Simulation summary

TASK run on ordered Ga0.25Al0.75N (space group C2/m, #12) finished: calculated band gap = 5.1 eV; vs measured: Ga0.25Al0.75N (alloy, wurtzite, P63mc): band gap = 5.25 eV (film, 300 K, deep-UV photoluminescence)
PBEsol run on Se1 Si1 Zr3 (space group Cmcm, #63) finished: volume = 20 Å³ per atom
HSE06 run on AgCl (silver monochloride) (space group P63mc, #186) (remark: without LO-TO splitting) finished: highest zone-center phonon = 193 cm⁻¹; vs measured: AgCl (Fm-3m): highest zone-centre phonon = 105 cm⁻¹ (290 K, far-infrared reflection)
HISS run on Ir1 Ti1 (space group P4/mmm, #123) finished: density of states within about 0.2 eV of the Fermi level = 0.482 states/eV per atom, mean Fermi velocity = 6.344 10⁵ m/s, energy relative to the Cmmm structure = 71.81 meV/atom
PBEsol run on ZnSiO3 (zinc metasilicate) (space group P-1, #2) finished: volume = 12 Å³ per atom; vs measured: ZnSiO3 (C2/c): volume = 11.05 Å³/atom (diffraction)
PBEsol run on Co4 Nb1 Ta4 W2 Zr1 (space group Amm2, #38), (001) plane strained biaxially by -0.75% finished: calculated band gap = 0.0 eV
PBEsol run on FrK2F3 (space group P-3m1) (remark: without LO-TO splitting) finished: highest zone-center phonon = 268 cm⁻¹
HSE06 run on SrTiO3 (strontium titanium trioxide) (space group R-3c, #167) finished: volume = 12 Å³ per atom; vs measured: SrTiO3 (Pm-3m): volume = 11.91 Å³/atom (diffraction)
GFN1-xTB (tight binding) run on Cd1 Pb4 Se2 Te3 (space group R3m, #160) finished: shear modulus (Hill average) = 28.70 GPa, Young's modulus (Hill average) = 76.56 GPa, elastic constant C11 = 120.5 GPa, elastic constant C12 = 48.65 GPa, elastic constant C13 = 65.54 GPa, elastic constant C33 = 92.47 GPa
PBEsol0 run on Hf2ZrGeO8 (space group I-4) finished: lowest optical phonon at the zone centre (negative if imaginary) = 113.2 cm⁻¹
MACE-MPA-0 (machine-learned potential) run on Cu3P2 (tricopper diphosphide) (space group P-4m2, #115) finished: volume = 14 Å³ per atom
PBEsol0 run on Al2 As2 Cs2 S1 (space group C2/m, #12) finished: calculated smallest direct gap = 3.116 eV
r2SCAN run on Li2Zn2PSb (space group R3m) finished: volume = 18 Å³ per atom
PBEsol+SOC run on Co1 Ni2 Pt6 Zn3 (space group C2/m, #12) (remark: doubtful) finished: magnetic moment = 0.3 μB per atom
HSE06+D3(BJ) run on Ag1 Cl3 Zn1 (space group Cmc21, #36) finished: electron effective mass = 0.36 electron masses
PBEsol run on Fe1 Ir7 (space group Fm-3m, #225) (remark: not the ground state) finished: magnetic moment = 0.4 μB per atom
RPA@r2SCAN run on Ti2W (space group C2/m) (remark: doubtful: it includes the strain energy of another functional's geometry) finished: formation energy = 0.1 eV per atom
HSE06 run on Cu1 Nb5 (space group Cmmm, #65) finished: lowest optical phonon at the zone centre (negative if imaginary) = 111.0 cm⁻¹
r2SCAN run on Ge3 Pb1 Si1 Sn7 (space group P3m1, #156), under an applied pressure of 4.5 GPa finished: calculated band gap = 0.0 eV
HISS run on Y2ZrAs3 (space group I4/mmm) (remark: without LO-TO splitting) finished: highest zone-center phonon = 233 cm⁻¹
r2SCAN+D3(BJ)-ATM run on Al1 Cs1 Se2 (space group Ama2, #40) finished: formation energy = -1.4 eV per atom
HSE06 run on C1 N2 Ti1 V2 (space group P3m1, #156), keeping the TiW2CN2 lattice finished: spin polarisation near the Fermi level = -3.04 %, largest spin moment on one atom = 0.951 μB
SCAN run on C1 Ga4 N2 O1 (space group I-42m, #121) finished: formation energy = -0.7 eV per atom
GAM run on Au1 C1 Nb2 (space group R-3m, #166) (remark: without LO-TO splitting) finished: highest zone-center phonon = 625 cm⁻¹